Simulation summary

compound, space group, case, functional, remark, volume per atom [A^3/atom], experimental value
monoclinic Pb4Cd2Se3Te3, "Cm, #8", 4.5 GPa, hybrid DFT (HSE06), -, 27, -
YbPd2Pt, P4/mmm, -1.6% biaxial strain in the (001) plane, SCAN+rVV10, -, 16, -
Mn5SeTe4, I-4m2, -, DFT (r2SCAN), not the ground state, 31, -
rhombohedral Sn7S2Se2Te3, "R-3m, #166", "(0001) biaxial strain, ε = +1.2%", DFT (PBEsol), -, 28, -
hexagonal Fe2V3CGe3, "P6_3/mcm, #193", -, DFT (PBE), -, 12, -
Zr12Al5InN6, P-62m, -, DFT (r2SCAN), -, 17, -
triclinic C4H15B11Br6Si, "P-1, #2", -, r²SCAN+rVV10, -, 13, "volume 13.51 Å³/atom (150 K, diffraction)"
TiFe4In, F-43m, -, PET-OMat-S (machine-learned potential), -, 13, -
VNi2Al, P4/mmm, -, hybrid DFT (HSE06), -, 12, -
monoclinic FeCoPtNi, "P2/m, #10", -, DFT (PBEsol), -, 12, -
Mg3Y2Co2, C2/m, -, MACE-MPA-0 (machine-learned potential), -, 21, -
MgCuSTe, P4/mmm, -, DFT (r2SCAN), -, 20, -
orthorhombic In2SnS, "Pmn2_1, #31", -, PET-OMAD-S (machine-learned potential), -, 30, -
orthorhombic Ag7Ga, "Fmmm, #69", -, OFR2, -, 17, -
ZnTe, P63/mmc, started as NiAs type, DFT (r2SCAN), -, 24, ZnTe (F-43m): volume 28.22 Å³/atom (diffraction)
hexagonal Fe3SnTe2, "P6_3/mmc, #194", -, r²SCAN+rVV10, -, 21, -